Computed values

CaCdO2 (P4/nmm) by SOGGA => calculated Eg 1.07 eV; vs observed: Cd0.5Ca0.5O (alloy, Fm-3m): optical gap 2.83 eV
CsCl-type AlPd, ε_[111] = -0.5%, uniaxial by r2SCAN meta-GGA => volume 14.2 A^3/atom